Computed values

crystal, symmetry, experimental value, theory, remark, highest Γ-point phonon frequency [1/cm]
antimony trisulfide, "P-1, triclinic", -, r2SCAN+rVV10, without LO-TO splitting, 350
NiTi3S6, "R-3, rhombohedral", -, r²SCAN, without LO-TO splitting, 386
Nb2Rh2InSb, "I-42d, tetragonal", -, r²SCAN, without LO-TO splitting, 236
rock-salt sodium bromide, "Fm-3m, cubic", "NaBr (Fm-3m): highest zone-centre phonon 135 cm⁻¹ (film, far-infrared transmission)", r2SCAN+rVV10, without LO-TO splitting, 149